rev-vdW-DF2 gives CNOF5 (space group P1, triclinic) a theoretical band gap of 3.4 eV.
HSE06 predicts that PON (space group Pna21, orthorhombic) has a theoretical band gap of 6.7 eV.
PBEsol gives K2BaTi2N4 (space group I41/acd, tetragonal) a theoretical band gap of 1.8 eV.
rev-vdW-DF2 gives Sr2SbTe2F3 (space group P4/nmm, tetragonal) a theoretical band gap of 0.2 eV.
HSE06 gives alpha-BiB3O6 a theoretical band gap of 5.2 eV. As measured, it has a band gap of 4.55 eV (single crystal).
r²SCAN gives SrCaIr4 (space group F-43m, cubic) a theoretical band gap of 0.0 eV.
HSE06 gives Mg5SiSb2 (space group R-3m) a theoretical band gap of 0.7 eV.
HSE06 predicts that LiZnPS4 (space group I-4) has a theoretical band gap of 3.7 eV. When it is measured, the band gap is 3.38 eV (powder, optical gap).